## CI3F (Pnma), under an applied pressure of 6 GPa
LDA results
remark: doubtful
average electron effective mass: 1.15 m_0

## Zn3Hg5Se4Te4 (P3m1), Cm ordering, 50% unlike pairs
Stillinger-Weber (force field) results
atomic volume: 28.8 Å³ per atom

## NbCoCu4 (F-43m), -3% biaxial strain in the (001) plane
HSEsol results
remark: doubtful: the average over energy may be far from the value at the Fermi level itself, and can even change the other way
density of states N(E) averaged over approximately EF ± 0.2 eV: 0.178 states/eV per atom

## NbRu6Si5 (Cmmm)
r²SCAN results
E_f: -0.57 eV atom⁻¹

## CsPbCO3H (P-6m2)
PBEsol results
hole effective mass (harmonic mean over directions): 0.164 m_0

## HfTiNbN3 (P3m1)
PET-OMat-S (machine-learned potential) results
atomic volume: 10.8 Å³ per atom

## IrCo3Ni2 (Amm2)
PBEsol results
remark: without LO-TO splitting
top zone-centre optical mode: 294 cm⁻¹

## TaMnSe5 (P21/m), ferromagnetic (010) planes stacked antiferromagnetically
r2SCAN+rVV10 results
density of states N(E) averaged over approximately EF ± 0.4 eV: 0.265 states/eV per atom
largest single-site spin moment (m_max): 3.729 Bohr magnetons
E − EFM (FM-initialized reference): 11.38 meV per Mn atom

## Sb2STe2 (P2/m)
HLE17 results
onset energy of strong light absorption (abs. coeff. 10/μm): 1.107 eV
R at 589 nm: 60.97 %
refractive index at a wavelength of 589 nm: 5.179
imaginary refractive index (589 nm): 3.859
refractive index at a wavelength of 193 nm: 1.146
imaginary refractive index (193 nm): 1.414

## LaScAl2O6 (P4/mmm)
SevenNet-0 (machine-learned potential) results
atomic volume: 10.4 Å³ per atom

## φ-AgIn2
r²SCAN results
atomic volume: 22.4 Å³ per atom
expt.: volume 22.17 Å³/atom (diffraction)

## SrBi2TiO6 (R3)
HSE06 results
average electron effective mass: 1.08 m_0

## Zn2SbTi3O8 (R-3m), +2% (10-10) biaxial strain
LDA results
density of states N(E) averaged over approximately EF ± 0.4 eV: 0.362 states/eV per atom

## LiP3O8 (C2/m)
HSE06+BSE results
electron–hole binding energy of the lowest direct excitonic state: 1.616 eV
refractive index at λ = 589 nm from the Bethe–Salpeter equation: 1.646

## Sr3In2O6 (I4/mmm)
PBEsol results
hole effective mass (harmonic mean over directions): 0.883 m_0

## Cr5Au3 (P4/mmm)
r²SCAN results
remark: doubtful: it relaxed to a cell whose proportions differ from the given one's by over 8%; without LO-TO splitting
top zone-centre optical mode: 204 cm⁻¹